Calculated properties

TaVSe₅ (Pm)
functional: PET-OMat-S+D3(BJ) (machine-learned potential)
volume per atom: 27.4 Å³ per atom

Zr₃TiO₈ (Amm2), at a pressure of 8 GPa
functional: r²SCAN
remark: doubtful
electron band mass: 1.37 m₀

CuInBr₄ (R-3m)
functional: MACE-MPA-0 (machine-learned potential)
c11: 7.89 GPa
c12: 17.63 GPa
c13: 7.98 GPa
c33: 8.73 GPa
c44: 5.46 GPa

GaAl₅N₆ (P31m), -1% equibiaxial strain in (11-20)
functional: GGA-PBE
remark: without LO-TO splitting
top zone-centre optical mode: 723 cm^-1

Ni2InSb (P21)
functional: MACE-MPA-0 (machine-learned potential)
volume per atom: 16.7 Å³ per atom

Fe4Se3Te (Pmm2)
functional: GGA-PBEsol
remark: doubtful
net magnetization: 0.85 μB/atom

CsRbZrBr₃I₃ (C2)
functional: PET-OMAD-S (machine-learned potential)
modulus of rigidity (Hill average): 4.58 GPa
Young's modulus (Voigt–Reuss–Hill average): 11.89 GPa

Cd₂ZnS₃ (I-4m2), under uniaxial strain of +3% in the [100] direction, other dimensions fixed
functional: SCAN
computed E_gap: 1.53 eV

Li₂AgAl (Fm-3m)
functional: LDA
volume per atom: 14.1 Å³ per atom
measured: Li2AgAl (F-43m): volume = 16.00 Å³/atom (diffraction)

Sn₅Ge₄Si (Cm), uniaxial strain ∥ [010]: +1%
functional: LDA
N(E) within ~0.2 eV of E_F: 0.076 states/eV per atom
strain energy: 0.789 meV atom⁻¹
uniaxial stress σ (positive in tension): 0.923 GPa

Tm₄MgHgS₈ (F-43m)
functional: MACE-MPA-0 (machine-learned potential)
bulk modulus K: 63 GPa

L10 TiGa (P4/mmm), -1.2% biaxial strain in the (001) plane
functional: GGA-PBE
N(E) within ~0.2 eV of E_F: 0.732 states/eV per atom
average Fermi velocity: 4.101 10⁵ m/s
strain energy: 3.188 meV atom⁻¹
average in-plane normal stress (+ tensile, − compressive): -2.201 GPa